{"compound": "V3Cu2", "space_group": "No. 139", "system": "(001) facet, 6.9 Å film", "method": "r²SCAN", "mean nearest-neighbour (NN) spacing [Å]": 2.550, "slab thickness between the outermost nuclei [Å]": 5.639, "shortest nearest-neighbor distance [Å]": 2.532}
{"compound": "CaNiCuSi2", "space_group": "I-4m2", "system": "neutral N interstitial, 25-atom cell", "method": "HSE06", "density of states within about 0.4 eV of the Fermi energy [states/eV per atom]": 0.302}
{"compound": "AuHS", "space_group": "No. 39", "method": "HSE06+D3", "calculated smallest direct gap [eV]": 3.195}
{"compound": "Sc4BiS2", "space_group": "No. 11", "system": "neutral antisite Bi on the Sc sublattice (Bi_{Sc}) (4-fold site), 28-atom cell", "method": "TM", "density of states within about 0.4 eV of the Fermi energy [states/eV per atom]": 0.574}
{"compound": "La2Sb", "space_group": "No. 129", "system": "neutral La monovacancy (V_{La}) (5-fold site), 24-atom cell, La-rich", "method": "HSE06", "remark": "doubtful: it includes the strain energy of another functional's geometry", "E_form [eV]": 2.7}
{"compound": "Y2AgNi3Ge4", "space_group": "No. 21", "method": "LDA", "density of states within about 0.4 eV of the Fermi energy [states/eV per atom]": 0.497}
{"compound": "TiNbGe", "space_group": "No. 129", "method": "HSE06", "density of states within about 0.4 eV of the Fermi energy [states/eV per atom]": 0.494}
{"compound": "Cs2ZnF5", "space_group": "No. 123", "method": "PBEsol", "volume per atom [Å^3/atom]": 21}
{"compound": "Sr2Pd", "space_group": "I4/mcm", "system": "(100) surface, 14.9 Å film", "method": "HSE06", "remark": "doubtful", "density of states within about 0.2 eV of the Fermi energy [states/eV per atom]": 0.359}
{"compound": "ordered InAs0.5Sb0.5", "space_group": "No. 1", "system": "Ga substituting for In (Ga_{In}) (site 2 of 4), 1 in 16", "method": "revPBE0", "remark": "doubtful", "calculated max. energy gap near E_F [eV]": 0.676, "calculated gap between the highest occupied and lowest unoccupied levels [eV]": 0.676, "expt.": "InAs0.5Sb0.5 (alloy, zinc blende, F-43m): band gap 0.11 eV (film, 5 K, magneto-infrared transmission)"}
{"compound": "L12 NbIr3", "system": "Ru substituting for Nb (Ru_{Nb}), 1 in 8", "method": "r²SCAN", "length of lattice vector a [Å]": 3.892, "mean dopant–neighbour distance over the 12 closest atoms [Å]": 2.728, "relative variation of the volume per atom [%]": -0.560}
{"compound": "MgH2OCl2", "space_group": "No. 62", "system": "(100) facet, 13.2 Å film", "method": "BLYP", "remark": "doubtful: it includes the strain energy of another functional's geometry", "surface energy γ [J/m²]": 0.2}